compound; symmetry; system; theory; remark; result; lab value
trigonal MgYNi2Si2; P-3m1; (10-10) surface plane, 17.4 Å slab; HSE06 hybrid DFT; doubtful: it includes the strain energy of another functional's geometry; surface energy 2.0 J/m²; -
hexagonal Zr5Pb3Sb; P63/mcm; neutral zirconium-on-lead antisite defect, simulation box of 36 atoms; r²SCAN+rVV10; -; density of states within about 0.4 eV of the Fermi level 0.560 states/eV per atom; -
orthorhombic AlB2PAs2; Imm2; neutral arsenic vacancy, relative to the pure elements, supercell of 30 atoms; SCAN+rVV10; doubtful: it includes the strain energy of another functional's geometry; formation energy 4.6 eV; -
tetragonal Mg4Pd3In; P4/mmm; -; r²SCAN+SOC; doubtful: it includes the strain energy of another functional's geometry; formation energy -0.6 eV per atom; -
monoclinic Fr2Zn2Te3; C2/m; (010) surface plane, 4.5 Å slab; HSE06 hybrid DFT; doubtful: the cells may differ in a second way, such as a distortion that only some of them made, so their differences needn't come from the stated change; ionization potential 4.8 eV; -
baddeleyite (ZrO2); -; platinum-for-zirconium substitution, site fraction 1/8; HSE06 hybrid DFT; -; "calculated widest gap near the Fermi level 3.908 eV; calculated gap between filled and empty levels 3.908 eV"; undoped ZrO2 (P21/c): band gap = 5.5 eV
SnC2O4; C2/c; -; r²SCAN+rVV10; -; "calculated widest gap near the Fermi level 2.829 eV; calculated gap between filled and empty levels 2.829 eV"; -
tetragonal Sr4Mg5La; P4/mmm; (110) surface plane, 11.5 Å slab; r2SCAN meta-GGA; -; "mean distance to the nearest neighbour 3.438 Å; distance between the film's outermost nuclei 9.221 Å; shortest distance between two atoms 3.278 Å"; -
Pd3Ni7; C2/m; (100) surface, 19.1 Å film; HSE06 hybrid DFT; doubtful: the cells may be in different spin or electronic states, so their differences needn't come from the stated change; net magnetic moment 0.7 μB per atom; -
orthorhombic Y2ScRh3; Cmmm; -; r2SCAN meta-GGA; -; formation energy -0.9 eV per atom; -
tetragonal BaCaIr2N2; P-4m2; neutral iridium interstitial, simulation box of 24 atoms; r2SCAN meta-GGA; -; density of states within about 0.4 eV of the Fermi level 0.293 states/eV per atom; -
Ni3Si; I4/mmm; neutral Ni vacancy (site 3 of 3), 32-atom cell; HSE06 hybrid DFT; -; density of states within about 0.4 eV of the Fermi level 0.519 states/eV per atom; -
2H-SiC; -; lead-for-silicon substitution, 6.25% Pb doping; HSE06 hybrid DFT; -; "calculated widest gap near the Fermi level 3.193 eV; calculated gap between filled and empty levels 3.193 eV"; undoped SiC (2H, P63mc): band gap = 3.3 eV
trigonal AlInGa2O6; P31; -; HSE06 hybrid DFT; -; "onset of strong absorption (10 per μm) 5.217 eV; reflectance at 589 nm 6.697 %; refractive index at 589 nm 1.698; extinction coefficient at 589 nm 0.000; refractive index at 193 nm 1.908; extinction coefficient at 193 nm 0.385"; -
monoclinic Cs2BaCd2Se4; C2/m; -; r2SCAN meta-GGA; doubtful; hole mass (harmonic mean over directions) 1.132 m_e; -
monoclinic CaZnF5; C2/c; cadmium-for-zinc substitution, site fraction 1/4; DFT (PBEsol); -; substitution energy 0.8 eV; -
trigonal TaW3S2Se6; P3m1; nitrogen-for-sulfur substitution (site 2 of 2), site fraction 1/6; rMS-RPBEl; doubtful: it includes the strain energy of another functional's geometry; substitution energy 1.8 eV; -
rhombohedral ZrGe2N4; R3m; aluminum-for-germanium substitution (3-fold site), site fraction 1/8; TPSS; -; "net spin moment of the cell 1 μB; largest spin moment on one atom 0.069 μB"; -
YPt3As; I4mm; (100) surface, 10.0 Å film; HISS; doubtful: it includes the strain energy of another functional's geometry; surface energy 1.6 J/m²; -
delafossite AgAlO2; R-3m; tellurium-for-silver substitution, 25% Te doping; r2SCAN meta-GGA; -; "reflectance at 589 nm 17.40 %; refractive index at 589 nm 2.423; extinction coefficient at 589 nm 0.131; refractive index at 193 nm 1.601; extinction coefficient at 193 nm 1.151"; -
LaPtPdIn; P63mc; (10-10) surface, 4.0 Å film; HSE06 hybrid DFT; -; density of states within about 0.2 eV of the Fermi level 0.621 states/eV per atom; -
ZrMo2 Laves phase; -; neutral zirconium-on-molybdenum antisite defect, simulation box of 24 atoms; WC; -; density of states within about 0.4 eV of the Fermi level 0.713 states/eV per atom; -
orthorhombic MgCd3Se2Te2; Amm2; bismuth-for-selenium substitution, site fraction 1/8; r2SCAN meta-GGA; -; "lattice constant a 4.526 Å; lattice constant b 9.041 Å; lattice constant c 12.49 Å; mean distance from the doped site to its 4 nearest neighbours 2.867 Å; change in volume per atom 1.707 %"; -
trigonal MgBeZnTe3; P3m1; -; r2SCAN meta-GGA; -; volume 28 Å³ per atom; -